DFT results

According to hybrid DFT (HSE06), Mg1 O2 Zn1 in No. 21 has a calculated maximum gap around the Fermi energy of 3.720 eV and a calculated energy gap between occupied and unoccupied states of 3.720 eV. Experiment gives Mg0.5Zn0.5O (alloy) a band gap of 4.5 eV (film).

According to hybrid DFT (HSE06), a neutral vacancy on the barium sublattice (V_Ba) in Ba1 O3 Sn1 in No. 148 (40-atom cell) has a calculated maximum gap around the Fermi energy of 3.236 eV, a calculated energy gap between occupied and unoccupied states of 0.127 eV, a total spin moment ms of the cell of 2 μB and a maximum site-projected spin moment of 0.390 μB. As measured, undoped Ba1 O3 Sn1 (perovskite, Pm-3m) has a band gap of 3.1 eV.

According to HSEsol, a tin dopant on an arsenic site (Sn_As) (4-fold site) in As1 Ba3 P1 in No. 65 (1 in 6) has a calculated maximum gap around the Fermi energy of 0.419 eV, a calculated energy gap between occupied and unoccupied states of 0.419 eV, a total spin moment ms of the cell of 1 μB and a maximum site-projected spin moment of 0.438 μB.

At the r²SCAN+D4 level, a selenium dopant on an iodine site (Se_I) (site 2 of 2) in Ag1 Cs4 I3 in No. 65 (1 in 12) shows a calculated maximum gap around the Fermi energy of 2.369 eV and a calculated energy gap between occupied and unoccupied states of 0.000 eV.

At the HISS level, a selenium dopant on a tellurium site (Se_Te) in Cd1 S2 Te2 Zn3 in No. 115 (1 in 8) shows a calculated maximum gap around the Fermi energy of 2.159 eV and a calculated energy gap between occupied and unoccupied states of 2.159 eV.

At the B1WC level, CaAgRhH6 in F-43m shows a calculated maximum gap around the Fermi energy of 3.300 eV and a calculated energy gap between occupied and unoccupied states of 3.300 eV.

According to B3LYP, Ba2LaRuO6 in R-3 has a calculated maximum gap around the Fermi energy of 2.411 eV, a calculated energy gap between occupied and unoccupied states of 2.411 eV and a maximum site-projected spin moment of 2.143 μB. Experimentally, Ba2LaRuO6 (P-1) has an ordered moment of 1.96 μB (powder, for Ru, neutron diffraction).

At the hybrid DFT (HSE06) level, Cs2 Ge3 Te5 in No. 12 (remark: doubtful) shows a calculated maximum gap around the Fermi energy of 0.397 eV and a calculated energy gap between occupied and unoccupied states of 0.397 eV.

According to DSH, a selenium dopant on a chlorine site (Se_Cl) (next to 2 Mn) in Cl4 Fr2 Mn1 in No. 139 (1 in 16) has a calculated maximum gap around the Fermi energy of 3.310 eV, a calculated energy gap between occupied and unoccupied states of 2.928 eV, a total spin moment ms of the cell of 1 μB and a maximum site-projected spin moment of 4.664 μB.

According to hybrid DFT (HSE06), a tin dopant on an antimony site (Sn_Sb) (next to 2 Se and 4 Te) in Ge2 Sb2 Se1 Te4 in No. 8 (1 in 8) (remark: doubtful) has a calculated maximum gap around the Fermi energy of 0.307 eV and a calculated energy gap between occupied and unoccupied states of 0.000 eV. In the lab, Ge2 Sb2 Se1 Te4 (alloy, R-3m) shows a band gap of 0.59 eV (film, FTIR reflectance and ellipsometry).

At the HISS level, an indium dopant on a tin site (In_Sn) in Cd3 Mg1 O8 Sn2 in No. 44 (1 in 4) shows a calculated maximum gap around the Fermi energy of 2.403 eV, a calculated energy gap between occupied and unoccupied states of 0.000 eV, a total spin moment ms of the cell of 1 μB and a maximum site-projected spin moment of 0.238 μB.

According to TASK, Cd4 S1 Te3 in No. 38 has a calculated maximum gap around the Fermi energy of 1.481 eV and a calculated energy gap between occupied and unoccupied states of 1.481 eV.

According to hybrid DFT (HSE06), a neutral F vacancy (4-fold site) in CsLaPbF6 in P3 (27-atom cell) has a calculated maximum gap around the Fermi energy of 3.962 eV, a calculated energy gap between occupied and unoccupied states of 1.359 eV, a total spin moment ms of the cell of 1 μB and a maximum site-projected spin moment of 0.115 μB.

According to r²SCAN+D3(BJ), a bismuth dopant on a tin site (Bi_Sn) (site 3 of 5) in Cd1 O6 Sn5 in No. 1 (1 in 15) has a calculated maximum gap around the Fermi energy of 0.457 eV and a calculated energy gap between occupied and unoccupied states of 0.000 eV.

At the hybrid DFT (HSE06) level, a neutral Zn-on-Mg antisite in MgZnSnO4 in Imma (28-atom cell) shows a calculated maximum gap around the Fermi energy of 3.139 eV and a calculated energy gap between occupied and unoccupied states of 3.139 eV.

At the DFT (PBEsol) level, Cl substituting for S (next to 3 Mg and 1 Zn) in MgZn2S3 in P63mc (4.17% Cl) shows a calculated maximum gap around the Fermi energy of 2.103 eV and a calculated energy gap between occupied and unoccupied states of 0.000 eV.

At the DD-RSH-CAM level, Al3 Ga1 In1 Sb5 in No. 1 shows a calculated maximum gap around the Fermi energy of 1.159 eV and a calculated energy gap between occupied and unoccupied states of 1.159 eV.

According to hybrid DFT (HSE06), an antimony dopant on a selenium site (Sb_Se) (next to 3 Mg and 1 Zn) in Cd1 Mg2 Se5 Zn2 in No. 44 (5% Sb) (remark: doubtful) has a calculated maximum gap around the Fermi energy of 1.107 eV.

According to evGW0@PBEsol, a vanadium dopant on a tantalum site in thoreaulite (Ta2SnO6) (25% V) has a calculated maximum gap around the Fermi energy of 3.260 eV and a calculated energy gap between occupied and unoccupied states of 3.260 eV.

At the DFT-LDA level, I4 Rb1 Tl3 in No. 65 shows a calculated maximum gap around the Fermi energy of 2.237 eV and a calculated energy gap between occupied and unoccupied states of 2.237 eV.

According to vdW-DF-C09, H substituting for O (4-fold site) in Sr2SnO4 in Cmce (1 in 16) has a calculated maximum gap around the Fermi energy of 2.700 eV and a calculated energy gap between occupied and unoccupied states of 0.000 eV. In experiments on undoped Sr2SnO4 (Cmce), the optical gap is 4.6 eV (roughly, at an unstated temperature, by optical absorption).

At the hybrid DFT (HSE06) level, V substituting for Si (site 5 of 5) in 15R-SiC in R3m (1 in 35) (remark: doubtful) shows a calculated maximum gap around the Fermi energy of 2.392 eV. Experimentally, undoped SiC (15R, R3m) has a band gap of 3.02 eV (0 K).

At the M06-SX level, B2 Ca1 H8 in No. 84 shows a calculated maximum gap around the Fermi energy of 7.030 eV and a calculated energy gap between occupied and unoccupied states of 7.030 eV.

According to hybrid DFT (HSE06), Al1 N8 Sc7 in No. 47 has a calculated maximum gap around the Fermi energy of 1.085 eV and a calculated energy gap between occupied and unoccupied states of 1.085 eV.

According to DFT (r2SCAN), a neutral vacancy on the indium sublattice (V_In) (site 3 of 5) in As1 Ga1 In5 P5 in No. 156 (48-atom cell) has a calculated maximum gap around the Fermi energy of 0.432 eV and a calculated energy gap between occupied and unoccupied states of 0.000 eV.

According to hybrid DFT (HSE06), kesterite Cu2ZnSnS4 has a calculated maximum gap around the Fermi energy of 1.358 eV and a calculated energy gap between occupied and unoccupied states of 1.358 eV.

At the HISS level, a lead dopant on a tin site (Pb_Sn) (site 3 of 3) in Ge2 Si7 Sn3 in No. 156 (1 in 9) shows a calculated maximum gap around the Fermi energy of 0.888 eV and a calculated energy gap between occupied and unoccupied states of 0.888 eV.

At the hybrid DFT (HSE06) level, an aluminum dopant on a gallium site (Al_Ga) in orthorhombic perovskite YGaO3 (1 in 8) shows a calculated maximum gap around the Fermi energy of 6.042 eV and a calculated energy gap between occupied and unoccupied states of 6.042 eV.

At the hybrid DFT (HSE06) level, a zirconium dopant on a zinc site (Zr_Zn) in chalcopyrite ZnSnP2 (1 in 10) shows a calculated maximum gap around the Fermi energy of 1.000 eV, a calculated energy gap between occupied and unoccupied states of 0.341 eV, a total spin moment ms of the cell of 2 μB and a maximum site-projected spin moment of 0.768 μB. As measured, undoped ZnSnP2 (chalcopyrite, I-42d) has a band gap of 1.66 eV (at Γ).

According to optB86b-vdW+U, orthorhombic CuGeO3 in No. 51 (remark: not the ground state) has a calculated maximum gap around the Fermi energy of 2.114 eV and a calculated energy gap between occupied and unoccupied states of 2.114 eV. In experiments on CuGeO3 (Pmma), the band gap is 3.5 eV (orthorhombic chain germanate, optical absorption).

According to DFT-LDA, a carbon dopant on a nitrogen site (C_N) (4-fold site) in H3 Li2 N2 Na1 in No. 6 (1 in 8) (remark: doubtful) has a calculated maximum gap around the Fermi energy of 0.981 eV.

According to r²SCAN+D3(BJ)+SOC, a neutral zinc antisite on the calcium site (Zn_Ca) in Ca1 H1 Sb1 Zn1 in No. 156 (36-atom cell) has a calculated maximum gap around the Fermi energy of 0.367 eV and a calculated energy gap between occupied and unoccupied states of 0.367 eV.